Simulation summary

- La2NiO4 (Fmmm): PBEsol cell volume per atom 13 Å³/atom [measured: La2NiO4 (Cmce): volume = 13.44 Å³/atom (diffraction)]
- VO2 (Fm-3m): PET-OMat-S (machine-learned potential) total-energy difference E − E_C2/m 187.7 meV/atom
- trigonal Cu₄AlGa₃O₈ (P-3m1): PBE unit-cell edge length a 2.986 angstrom, c-axis lattice parameter 23.08 angstrom, density 5.764 g cm⁻³, mean nearest-neighbour distance 1.906 angstrom
- cubic CuCl₂ (Fm-3m): PBE+D3 (remark: doubtful: it includes the strain energy of another functional's geometry) heat of formation -0.1 eV/atom [measured: CuCl2 (C2/m): formation enthalpy = -217.6 kJ/mol (298 K)]
- wurtzite LiI, (0001) plane strained biaxially by -2.25%: PBE average electron effective mass 0.34 m₀
- monoclinic W₂Mo₂SeS₇ (Cm): r2SCAN+rVV10 harmonic mean of the directional hole effective masses 0.669 m₀
- kyanite (Al₂SiO₅): r²SCAN cell volume per atom 9 Å³/atom [measured: volume = 9.13 Å³/atom (diffraction)]
- hexagonal SiO₂ (P6₂22), ε_[0001] = -1.5%, uniaxial: PBE mean lateral strain ε_lat 0.614 %
- wurtzite ZnO, ε_[11-20] = +0.75%, uniaxial: PBEsol mean lateral strain ε_lat -0.279 %
- monoclinic PtCoGeSi (Pm): PBEsol density 10.74 g cm⁻³, mean nearest-neighbour distance 2.328 angstrom, unit-cell edge length a 5.324 angstrom, b-axis lattice constant 3.430 angstrom, c-axis lattice parameter 6.010 angstrom, conventional unit-cell parameter β 90.36 °
- tetragonal HfMo₂Si₂ (I4/mmm): PBE (ρλ)_c 8.646 10⁻¹⁶ Ω m²
- tetragonal LaNbO₄ (P-4m2): HSE06 calculated Eg^dir 3.406 eV [measured: LaNbO4 (monoclinic fergusonite, C2/c): band gap = 4.35 eV (powder, UV-vis diffuse reflectance)]
- cubic Pb₂FeNbO₆ (Fm-3m): r²SCAN largest single-site spin moment (m_max) 4.130 μ_B [measured: PbFe0.5Nb0.5O3 (alloy, rhombohedral perovskite, R3): ordered moment = 2.55 μB (polycrystal, for Fe, 4.2 K, neutron diffraction)]
- HfZrO4 (P-4m2), +0.5% biaxial strain in the (110) plane: PBE unit-cell edge length a 3.614 angstrom, c-axis lattice parameter 5.273 angstrom, density 8.048 g cm⁻³, mean nearest-neighbour distance 2.076 angstrom, shortest center-to-vertex distance in the O coordination polyhedron 2.076 angstrom, distance from oxygen to the furthest atom in its first coordination sphere 2.077 angstrom
- rhombohedral InAlO₃ (R3m), in the unit cell of GaAlO₃: GW (G0W0 from PBE) calculated band gap Eg 1.8 eV
- GaAlN2 (P3m1): LDA cell volume per atom 11 Å³/atom